Computed values

crystal & symmetry & case & theory & remark & result & experimental value \\
\hline
IrBaK₂O₅ & Immm & biaxial ε_∥ = +0.5%, (001) plane & SG4 & - & V/N 15.8 Å^3/atom & - \\
Al₂Ni₂PtCu & Amm2 & uniaxially strained by +0.8% along [001] & r2SCAN & - & V/N 12.5 Å^3/atom & - \\
HfZr2Pt4Ge4 & Immm & - & PBEsol & - & θ_D^el 306.4 K & - \\
ordered VMn₂Ge₀.₅Si₀.₅ & P4/mmm & ordered P4/mmm structure with 67% unlike-atom pairs & PBEsol+DMFT & - & max. long-lived d moment (PM state) 0.516 μ_B; max. instantaneous d moment 1.953 μ_B; quasiparticle mass renormalization 1.619 & - \\
Sr₄O₂TeSe & Amm2 & - & r2SCAN & - & median photon energy of the optical transitions 6.090 eV & - \\
CS2 & P42/mnm & at 1.5 GPa & PET-MAD-S 1.6+D3(BJ) (machine-learned potential) & - & elastic tensor component C44 9.53 GPa; Hill-averaged Poisson ratio 0.316 & - \\
C₁₀H₈N₂O₂Se & P1̄ & - & SevenNet-l3i5+D3(BJ) (machine-learned potential) & - & Hill-averaged shear modulus G_H 5.06 GPa; aggregate Young's modulus Y (VRH) 13.48 GPa; Hill-averaged Poisson ratio 0.332 & - \\
SnIr₇ & Fm3̄m & - & rMS-RPBEl & doubtful & average DOS within approximately ±0.2 eV of the Fermi level 0.752 states/eV per atom & - \\
Ag₃Ti₂ & I4/mmm & under an applied pressure of 15 GPa & PBEsol & - & theoretical E_g 0.00 eV & - \\
Pb₂SnCd₃As₃Sb₃ & Cm & - & HSE06 & - & average DOS within approximately ±0.4 eV of the Fermi level 0.076 states/eV per atom & - \\
WVZr & Imma & - & r2SCAN & - & maximum distance from V to its first-shell neighbors 2.663 Å & - \\
SrO & P63/mmc & +1% biaxial strain in the (11-20) plane & DD-r2SCANH & - & theoretical E_g 5.55 eV & unstrained SrO (Fm-3m): band gap 5.8 eV \\
Ba2NiPtSe6 & P-3m1 & - & MN15-L & - & average DOS within approximately ±0.2 eV of the Fermi level 0.283 states/eV per atom & - \\
SnCaS₃ & Cmcm & in the SrSnS₃ lattice & HLE17 & - & theoretical E_g 0.58 eV & SnCaS3 (orthorhombic, Pnma): band gap 1.72 eV (film) \\
PdPtRhCr & P4mm & - & PBEsol & - & average DOS within approximately ±0.4 eV of the Fermi level 0.989 states/eV per atom; max. atomic spin moment m_s 1.469 μ_B & - \\
PdCo₃Mn₄ & P4/mmm & - & PBEsol+SOC & - & average DOS within approximately ±0.2 eV of the Fermi level 0.782 states/eV per atom; max. atomic spin moment m_s 3.379 μ_B; maximum absolute local orbital moment 0.044 μ_B & - \\
CuAu-ordered CuInS2 & P-4m2 & -0.5% uniaxial strain along [110] & HSE06 & - & mean transverse strain ε_trans 0.178 % & - \\
MoZnF₆ & P4/mmm & ordered P4/mmm structure with 33% unlike-atom pairs & r2SCAN & - & average DOS within approximately ±0.4 eV of the Fermi level 0.283 states/eV per atom; spin polarization around the Fermi energy 80.17 %; max. atomic spin moment m_s 1.847 μ_B; ΔE relative to the Fm3̄m configuration 157.7 meV/atom & - \\
In₂Au₃PdCa₂ & P3m1 & - & LDA & - & V/N 20.7 Å^3/atom & - \\
Rh5Cu3 & Cmmm & on the lattice of Pt5Cu3 & PBEsol+SOC & - & theoretical E_g 0.00 eV & - \\
Al₂Pt₄La & I4/mmm & - & BEEF-vdW & - & V/N 18.0 Å^3/atom & - \\
Ba₃Fe₃Si₂TaO₁₄ & P321 & up-up-down spin configuration & HSE06 & - & theoretical E_g 4.07 eV & - \\
Sn3Si3N8 & C2 & +1.5% uniaxial strain along [001] & PBEsol & - & effective mass of electrons 0.25 m₀ & - \\
Y2Ag & P-62m & - & SCAN+rVV10 & - & average DOS within approximately ±0.2 eV of the Fermi level 0.666 states/eV per atom & - \\
Al₆NiIrAg₄ & P4mm & - & PBEsol & - & E_form -0.30 eV/atom & - \\
SnGeSeTe & R-3m & R-3m order with 25% unlike pairs & SOGGA & - & average DOS within approximately ±0.4 eV of the Fermi level 0.102 states/eV per atom & - \\
In2Zn2O5 & P-3m1 & - & HSE06 & - & theoretical E_g 2.41 eV & In2Zn2O5 (phase not stated): band gap 2.9 eV (3.6e+20 carriers per cm³) \\
Zr5NbC5 & C2/m & +0.75% uniaxial strain along [001] & HSE06 & - & theoretical E_g 0.00 eV & - \\
Ag₅Sc & C2/m & - & HSEsol & - & V/N 17.5 Å^3/atom & - \\
1T-PdSe2 & P-3m1 & +2.4% uniaxial strain along [0001] & HSE12s & - & V/N 20.5 Å^3/atom & unstrained PdSe2 (Pbca): volume 21.20 Å³/atom (diffraction) \\
CrRuSb₂ & Pmc2₁ & ++−− spin pattern & r2SCAN & - & average DOS within approximately ±0.4 eV of the Fermi level 0.535 states/eV per atom; max. atomic spin moment m_s 3.414 μ_B & - \\
NiPt₂Rh₃Fe₂ & Pmm2 & - & PBEsol & - & spin polarization around the Fermi energy 5.82 %; max. atomic spin moment m_s 2.451 μ_B & - \\